Calculated properties

| Formula | Symmetry | Case | Theory | Remark | Result | measured |
|---|---|---|---|---|---|---|
| GaAl2As3 | P3m1 | on the lattice of GaAl2P3 | DFT (PBEsol) | - | Hill-averaged shear modulus G$_H$ 40.01 GPa; VRH Young's modulus 107.5 GPa; elastic tensor component C$_{11}$ 178.2 GPa; elastic tensor component C$_{12}$ 87.84 GPa; elastic tensor component C$_{13}$ 77.98 GPa | - |
| tetragonal Ba3 P2 Te1 Zn1 | P4/mmm | - | MACE-MPA-0 (machine-learned potential) | - | Hill-averaged shear modulus G$_H$ 17.41 GPa; VRH Young's modulus 44.61 GPa; elastic tensor component C$_{11}$ 62.30 GPa; elastic tensor component C$_{12}$ 33.46 GPa; elastic tensor component C$_{13}$ 11.99 GPa; elastic tensor component C$_{33}$ 68.01 GPa | - |
| Ta5C2N3 | R-3m | - | PET-OMat-S (machine-learned potential) | - | Hill-averaged shear modulus G$_H$ 99.89 GPa; VRH Young's modulus 270.4 GPa; elastic tensor component C$_{11}$ 448.1 GPa; elastic tensor component C$_{12}$ 211.1 GPa; elastic tensor component C$_{13}$ 260.0 GPa; elastic tensor component C$_{33}$ 414.6 GPa | - |
| trigonal Al4 Cu2 Ir1 Ni3 | P3m1 | - | PET-OMat-S (machine-learned potential) | - | Hill-averaged shear modulus G$_H$ 46.97 GPa; VRH Young's modulus 126.8 GPa; elastic tensor component C$_{11}$ 206.2 GPa; elastic tensor component C$_{12}$ 123.0 GPa; elastic tensor component C$_{13}$ 84.77 GPa; elastic tensor component C$_{33}$ 271.8 GPa | - |
| monoclinic O6 Sn1 Sr2 Zr1 | C2/m | - | rigid-ion Morse (force field) | - | Hill-averaged shear modulus G$_H$ 76.29 GPa; VRH Young's modulus 196.8 GPa | - |
| h-BN | P63/mmc | started as P63/mmc | rev-vdW-DF2 | - | Hill-averaged shear modulus G$_H$ 92.92 GPa; VRH Young's modulus 227.8 GPa; E − E(P-6m2) 2.37 meV/atom | Young's modulus 33.73 GPa (α, ceramic, 298 K, hot-pressed, perpendicular to pressing direction); BN (cubic (c-BN), F-43m): shear modulus 405 GPa |
| zinc-blende SiGe | F-43m | - | DFT (PBE) | - | Hill-averaged shear modulus G$_H$ 55.36 GPa; VRH Young's modulus 133.2 GPa; E − E(Pmm2) 4.89 meV/atom | - |
| fcc Au | - | - | EAM (force field) | - | Hill-averaged shear modulus G$_H$ 27.53 GPa; VRH Young's modulus 78.29 GPa; elastic tensor component C$_{11}$ 186.5 GPa; elastic tensor component C$_{12}$ 157.5 GPa; elastic tensor component C$_{44}$ 42.21 GPa; isotropic Poisson ratio (VRH) 0.422 | shear modulus 28 GPa (fcc, polycrystal), Young's modulus 79 GPa (annealed), C11 186 GPa (fcc, single crystal, 298 K), C12 157 GPa (fcc), C44 42 GPa (fcc), Poisson's ratio 0.42 (fcc) |
| GaN | P63/mmc | - | GFN1-xTB (tight binding) | - | Hill-averaged shear modulus G$_H$ 37.45 GPa; VRH Young's modulus 98.64 GPa; ΔE relative to the WZ phase 201.6 meV/atom; isotropic Poisson ratio (VRH) 0.317; polycrystalline longitudinal sound velocity 5.068 km/s; transverse sound velocity v$_t$ of the polycrystalline aggregate 2.624 km/s | GaN (P63mc): shear modulus 118 GPa, Young's modulus 295 GPa (nanoindentation), Poisson's ratio 0.18 (single crystal, 298 K), transverse speed of sound 4.444 km/s (single crystal, average of measured single-crystal elastic constants); GaN (wurtzite, P63mc): longitudinal speed of sound 8 km/s |
| LiNbO3-type InFeO$_3$ | - | - | SevenNet-l3i5 (machine-learned potential) | not the ground state | Hill-averaged shear modulus G$_H$ 60.90 GPa; VRH Young's modulus 162.6 GPa; elastic tensor component C$_{11}$ 275.6 GPa; elastic tensor component C$_{12}$ 146.4 GPa; elastic tensor component C$_{13}$ 113.4 GPa; elastic tensor component C$_{33}$ 205.7 GPa | - |
| trigonal Hg2 Mg2 S3 Se1 | P3m1 | - | PET-OMAD-S (machine-learned potential) | - | Hill-averaged shear modulus G$_H$ 14.34 GPa; VRH Young's modulus 39.51 GPa; elastic tensor component C$_{11}$ 76.01 GPa; elastic tensor component C$_{12}$ 49.81 GPa; elastic tensor component C$_{13}$ 38.15 GPa; elastic tensor component C$_{33}$ 81.36 GPa | - |
| wurtzite MgTe | - | - | DFT (PBEsol) | - | Hill-averaged shear modulus G$_H$ 11.14 GPa; VRH Young's modulus 30.32 GPa; elastic tensor component C$_{11}$ 52.42 GPa; elastic tensor component C$_{12}$ 30.73 GPa; elastic tensor component C$_{13}$ 26.32 GPa | - |
| cubic GeTe | Fm-3m | - | DFT (PBEsol) | - | Hill-averaged shear modulus G$_H$ 46.10 GPa; VRH Young's modulus 109.0 GPa; E − E(R3m) 9.84 meV/atom | GeTe (R3m): shear modulus 20 GPa (resonant ultrasound spectroscopy at room temperature); GeTe (rhombohedral, R3m): Young's modulus 58.5 GPa (ceramic, 300 K, derived from ultrasonic sound velocities) |
| monoclinic As2 Ga4 P1 Sb1 | Cm | - | PET-OMAD-S (machine-learned potential) | - | Hill-averaged shear modulus G$_H$ 35.82 GPa; VRH Young's modulus 90.07 GPa; isotropic Poisson ratio (VRH) 0.257; Vickers hardness H$_V$ from an empirical formula 5.409 GPa; polycrystalline longitudinal sound velocity 4.605 km/s; transverse sound velocity v$_t$ of the polycrystalline aggregate 2.633 km/s | - |
| tetragonal Ga2 S1 Te1 | P4/mmm | - | PET-OMAD-S (machine-learned potential) | - | Hill-averaged shear modulus G$_H$ 26.49 GPa; VRH Young's modulus 69.69 GPa; elastic tensor component C$_{11}$ 101.4 GPa; elastic tensor component C$_{12}$ 45.03 GPa; elastic tensor component C$_{13}$ 40.07 GPa; elastic tensor component C$_{33}$ 113.1 GPa | - |
| NaCl-type SnS | - | - | r²SCAN+rVV10 | - | Hill-averaged shear modulus G$_H$ 33.93 GPa; VRH Young's modulus 86.03 GPa; E − E(Pnma) 84.60 meV/atom; isotropic Poisson ratio (VRH) 0.268; polycrystalline longitudinal sound velocity 4.542 km/s; transverse sound velocity v$_t$ of the polycrystalline aggregate 2.558 km/s | SnS (Pnma): shear modulus 23.11 GPa (polycrystal, 97% dense, ultrasonic speeds), Young's modulus 39.6 GPa (ultrasonic pulse echo), Poisson's ratio 0.251 (polycrystal, 97% dense, ultrasonic longitudinal and transverse speeds), longitudinal speed of sound 3715 m/s (ultrasonic pulse echo), transverse speed of sound 1701 m/s (ultrasonic pulse echo) |